First-principles data

W3Si2 (space group P4/mbm), -2% biaxial strain parallel to (001) by r2SCAN-L => density of states within about 0.2 eV of the Fermi level 0.515 states/eV per atom
Zr4Pt2NiPd (space group P1), P1-type order, 56% pairs of dissimilar atoms by r²SCAN => density of states within about 0.4 eV of the Fermi level 0.748 states/eV per atom, energy relative to the Pm order -2.223 meV/atom
Cd2GeO4 (space group I-42d) by MACE-MPA-0 (machine-learned potential) (remark: without LO-TO splitting) => highest zone-center phonon frequency 688 cm⁻¹
Sn4SSe3 (space group P4/mmm) by r²SCAN => calculated band gap 0.00 eV [experimental value: Sn4SSe3 (alloy, Pnma): band gap = 0.94 eV (300 K)]
CaCu4In2Sn (space group R-3m) by HSE => calculated band gap 0.00 eV
In2TeSe (space group P-6m2) by vdW-DF2 => lowest optical phonon at the zone centre (negative if imaginary) 15.21 cm⁻¹
Pt8Ag (space group I4/mmm) by r²SCAN => volume 15.6 Å³ per atom
NbPt2 (space group Fd-3m) by HSE12 => Poisson's ratio (Hill average) 0.327, longitudinal speed of sound in a polycrystal 5.029 km/s, transverse speed of sound in a polycrystal 2.547 km/s, elastic Debye temperature 335.7 K
V2CrC2 (space group Cmc21) by DFT-LDA (remark: doubtful: it includes the strain energy of another functional's geometry) => formation energy -0.41 eV per atom
Y2MnZn4Ga3 (space group P-4m2) by r²SCAN => volume 18.1 Å³ per atom
MnGa4 (space group Im-3m) by r²SCAN => density of states within about 0.4 eV of the Fermi level 0.245 states/eV per atom, largest spin moment on one atom 2.004 μB [experimental value: ordered moment = 0.8 μB (for Mn, at 1.5 K, by neutron powder diffraction, on a polycrystal)]
Co2Al3 (space group P-3m1) by r²SCAN => volume 13.3 Å³ per atom
SnZnGe2O6 (space group R3), R3 order with 29% unlike pairs by GGA-PBEsol => energy relative to the R3 order with 100% unlike pairs -23.68 meV/atom
MgZn5O6 (space group C222), +1.6% biaxial strain parallel to (010) by r²SCAN => longest distance from O to its first shell of neighbours 1.984 Å, strain normal to the (010) plane -2.534 %
CuLi8 (space group I4/mmm) by r²SCAN (remark: doubtful) => volume 17.7 Å³ per atom
Zr4N3 (space group Cmmm) by r²SCAN => formation energy -1.74 eV per atom